Computed values

When TaCu2Al intermetallic (space group P4/mmm) is calculated with PBEsol, the volume is 14 Å³ per atom.

We ran r2SCAN on VRuRhPt (space group Pmmm) and found that its energy of formation is -0.4 eV per atom.

When VRu2Zn intermetallic (space group P4/mmm) is calculated with PET-OMAD-S (machine-learned potential), the bulk modulus is 228 GPa.

We ran r2SCAN on Ca2LaAl9 intermetallic (space group R-3m) and found that its computed band gap is 0.0 eV.

We ran HSE06 on iron gallium silicide (FeGaSi) (space group F-43m) and found that its computed band gap is 0.0 eV.

We ran MACE-MPA-0 (machine-learned potential) on SrBi2HfO6 (space group R3) and found that its volume is 16 Å³ per atom.

We ran TM on N1 P1 S1 (space group P32) and found that its energy of formation is -0.1 eV per atom.

When Pb2 S3 Sn2 Te1 (space group Amm2) is calculated with LDA (remark: doubtful: it includes the strain energy of another functional's geometry), the energy of formation is -0.4 eV per atom.

We ran PBEsol on mercury gallium sulfide (HgGaS2) (space group I4/mcm) (remark: without LO-TO splitting) and found that its top optical phonon is 339 cm⁻¹.

When lithium cadmium aluminum sulfide (LiCdAlS3) (space group Cm) is calculated with r2SCAN+SOC, the computed band gap is 2.8 eV.

We ran PBEsol on As1 Sb1 Si1 Zn1 (space group Cc) and found that its volume is 24 Å³ per atom.

We ran MACE-MPA-0 (machine-learned potential) on Laves phase CsBi2 (space group Fd-3m) and found that its energy of formation is -0.3 eV per atom.

We ran HSE06 on magnesium hafnium titanium nitride (Mg3HfTi2N6) (space group C2/m) and found that its computed band gap is 1.5 eV.

We ran GW (G₀W₀@r2SCAN) on Cs2FBr (space group R-3m) and found that its computed smallest direct gap is 7.135 eV.

When At2 Zn1 (space group P-3m1) is calculated with LDA, the lowest optical phonon at the zone centre (negative if imaginary) is 43.11 cm⁻¹, the mean electronic relative permittivity is 8.555 and the long-wavelength refractive index (mean over directions) is 2.925.

When HfPb2GeO8 (space group Cmmm) is calculated with r2SCAN+rVV10, the hole mass (harmonic mean over directions) is 1.865 m_e.

When As3 B4 Ga2 Sb3 (space group P3m1) (+1% biaxial strain in the (0001) plane) is calculated with HSE06, the volume is 19 Å³ per atom.

We ran r2SCAN+SOC on lead cadmium tin selenide (PbCdSn2Se4) (space group P2/m) (+0.75% uniaxial strain along [100]) and found that its volume is 27 Å³ per atom.

When hafnium vanadium phosphide (HfVP) (space group P-62m) is calculated with HISS, the net moment is 0.5 μB per atom.

In experiments on CaTe (Fm-3m), the optical gap is 4.1 eV. We ran PBEsol+D3(BJ) on rock-salt CaTe (space group Fm-3m) and found that its computed band gap is 1.2 eV.

We ran PBEsol on Mn2FeCoAs8 (space group C2/m) and found that its energy of formation is -0.3 eV per atom.

We ran HSE06 on Ti5In intermetallic (space group P-62m) and found that its density of states within about 0.2 eV of the Fermi level is 0.559 states/eV per atom, its shear modulus (Hill average) is 67.01 GPa, its Young's modulus (Hill average) is 170.5 GPa, its elastic constant C11 is 213.8 GPa, its elastic constant C12 is 89.07 GPa and its elastic constant C13 is 68.08 GPa.

We ran r2SCAN on Ca1 O1 S3 Y2 (space group Cm) and found that its volume is 23 Å³ per atom.

When orthorhombic LaInO3 (space group Pnma) is calculated with mBEEF, the computed band gap is 3.5 eV.